| Crystal | Space group | System | Method | Remark | Result | experiment |
|---|---|---|---|---|---|---|
| CaMg3O8 | R-3 | Sr substituting for Mg, 1 in 12 | DFT-LDA | - | cell parameter a 6.990 Å; cell parameter along the c axis 8.603 Å; average bond length at the dopant site (6 nearest neighbors) 2.415 Å; atomic volume change ΔΩ/Ω_0 2.778 % | - |
| Ga6 S1 Se2 Te3 | - | sheet | DFT (PBE) | - | average distance from each atom to its closest neighbor 2.520 Å; thickness d from the bottommost to the topmost atom 4.963 Å; cell parameter a 6.845 Å; average distance from Se to its 3 nearest neighbors 2.558 Å; average distance from S to its 3 nearest neighbors 2.435 Å | - |
| ordered NaTa0.5Nb0.5O3 | R3 | - | DFT (PBEsol) | doubtful | hole effective mass (harmonic mean over directions) 4.644 m_e | - |
| As1 Ca3 Cl3 | Pm-3m | - | HSE06 hybrid DFT | - | calculated largest gap near E_F 2.785 eV; calculated gap between the highest occupied and lowest unoccupied levels 2.785 eV | - |
| bismuth oxysulphide | I4/mmm | P substituting for O (P(O)), 1 in 10 | DFT-LDA | doubtful: it includes the strain energy of another functional's geometry | substitution energy 6.12 eV | - |
| orthorhombic germanium(II) sulfide | - | sheet, 1 layer | TPSS | - | conduction band minimum below the vacuum level 3.28 eV | GeS (Pnma): electron affinity 4.11 eV (photoemission ionisation energy minus band gap) |
| MgZn7S8 | P3m1 | - | MACE-MPA-0 (machine-learned potential) | - | S-wave velocity of the polycrystalline material 2.787 km s⁻¹; Θ_D (elastic) 338.4 K | - |
| InAl2P3 | P3m1 | Sn substituting for Al (site 1 of 2), 1 in 8 | r2SCAN meta-GGA | - | cell parameter a 4.001 Å; cell parameter along the c axis 9.777 Å; average bond length at the dopant site (4 nearest neighbors) 2.570 Å; atomic volume change ΔΩ/Ω_0 2.083 % | - |
| Ca1 Hf1 Rb2 Se4(010) slab | C2/m | 10.1 Å film | DFT-LDA | - | calculated lowest direct bandgap 0.204 eV | - |
| C1 Mg1 Sn1 Te1 | - | (11-20) film, about 8 Å thick (on the ordered crystal's own axes), with Se for the outermost Te | HSE06 hybrid DFT | - | calculated lowest direct bandgap 0.455 eV | - |
| 4H-copper(0001) slab | - | 10.3 Å film | EAM (force field) | - | E_surf 1.17 J/m^2 | Cu (Fm-3m): mean surface energy 1.67 J/m² (solid-vapour, used for boundary data at 1065 C) |
| Al2 Ga3 In1 Sb6 | P3m1 | neutral Al-site vacancy (V(Al)) (site 1 of 2), 36-atom cell, from the pure elements | DFT (PBEsol) | doubtful | formation enthalpy 2.14 eV | - |
| MgCd4Se5 | I-4m2 | (100) surface, 4.3 Å film | MACE-MPA-0 (machine-learned potential) | - | E_surf 0.24 J/m^2 | - |
| W2MoSi6 | C222 | - | r2SCAN meta-GGA | doubtful: the gap is so narrow that the bands may be crossed or inverted | calculated lowest direct bandgap 0.636 eV | - |
| orthorhombic Ag3Sn(100) slab | - | 4.8 Å film | DFT (PBEsol) | - | average distance from each atom to its closest neighbor 2.914 Å; slab thickness between the outermost nuclei 2.541 Å; minimum nearest-neighbour distance 2.908 Å | - |
| Ge1 Hf2 O8 Ti1 | P1 | - | HSEsol | doubtful: it includes the strain energy of another functional's geometry | HfTiO4–HfGeO4 mixing energy (Pc endmembers as reference) 1.684 meV atom⁻¹ | - |
| Al1 N1 Zr2 | P63/mmc | neutral Al-site vacancy (V(Al)), 32-atom cell, from the pure elements | DFT (PBE) | - | formation enthalpy 2.97 eV | - |
| ordered HgS0.5Se0.5 | P3m1 | - | PBEsol+D3 | doubtful | elastic constant C44 8.61 GPa; Poisson's ratio (Hill) 0.430; polycrystalline P-wave velocity 3.030 km s⁻¹; S-wave velocity of the polycrystalline material 1.061 km s⁻¹; Θ_D (elastic) 119.8 K | - |
| tin(IV) oxide(0001) slab | P3121 | 10.4 Å film | DFT (PBEsol) | - | calculated lowest direct bandgap 1.787 eV | bulk SnO2 (rutile, P42/mnm): band gap 3.5 eV |
| vanadium(IV) selenide | P-3m1 | neutral Cu interstitial defect (Cu(i)), 24-atom cell, Se-rich | DFT-LDA | doubtful: it includes the strain energy of another functional's geometry | formation enthalpy 0.71 eV | - |
| indium(II) telluride | P63/mmc | sheet, 1 layer | r2SCAN meta-GGA | - | ionization potential (IP) 5.67 eV | - |
| tungsten sulfide selenide | P-6m2 | neutral W-site vacancy (V(W)) (next to 3 S and 3 Se), 36-atom cell | vdW-DF-C09 | - | calculated gap between the highest occupied and lowest unoccupied levels 0.000 eV | - |
| C1 Ge1 Si1 Sn1(11-20) slab | R3m | 3.7 Å film | PET-OMAD-S (machine-learned potential) | - | E_surf 1.01 J/m^2 | - |
| hcp Ag | P63/mmc | Mg substituting for Ag, 1 in 36 | DFT (PBE) | doubtful: it includes the strain energy of another functional's geometry | substitution energy -0.81 eV | - |
| Br1 Cu2 Se1 | R3m | - | MACE-MPA-0 (machine-learned potential) | without LO-TO splitting | highest-frequency Γ mode without LO–TO splitting 203 cm⁻¹ | - |
| Cu4 Ni1(100) slab | C2/m | 7.1 Å film | DFT-LDA | - | calculated electronic band gap 0.00 eV | bulk Cu0.8Ni0.2 (alloy): band gap 0 eV (metallic, no gap) |
| titanium monosilicide(100) slab | Cmmm | 9.0 Å film | r2SCAN meta-GGA | - | DOS within ~0.2 eV of E_F 0.737 states/eV per atom | - |
| Co2 Rh1 Ru1(110) slab | P4/mmm | 3.7 Å film | DFT (PBE) | - | workfunction 4.75 eV | - |
| Ca2 Ge1 Pd3 | R-3m | - | r2SCAN meta-GGA | - | cell parameter a 5.621 Å; cell parameter along the c axis 12.33 Å | a = 5.619, c = 12.167 Å (single crystal, single-crystal X-ray diffraction) |
| Cr1 Fe2 Ni1 Ti4(11-20) slab | R3m | 6.3 Å film | r²SCAN+rVV10 | doubtful: it includes the strain energy of another functional's geometry | E_surf 2.92 J/m^2 | - |
| ordered CdSe0.5Te0.5 | R3m | Bi substituting for Se (Bi(Se)), 1 in 7 | DFT-LDA | doubtful: the moment doesn't fit the electron count, so bands are partly filled on this k-mesh | M_tot per cell 0.685 μB; largest atomic spin magnetic moment 0.106 μB | - |
| Re1 S1 Te1(001) slab | F-43m | 10.0 Å film | PET-OMAD-S (machine-learned potential) | - | E_surf 0.55 J/m^2 | - |